## wurtzite LiF
DFT (LDA) results
remark: without LO-TO splitting
ω<sub>max</sub>(Γ): 556 1/cm
measured: LiF (Fm-3m): highest zone-centre phonon 305.2 cm⁻¹

## K<sub>2</sub>Ag<sub>2</sub>SeTe [#99], +2% biaxial strain in the (001) plane
PET-OMat-S (machine-learned potential) results
remark: without LO-TO splitting
ω<sub>max</sub>(Γ): 123 1/cm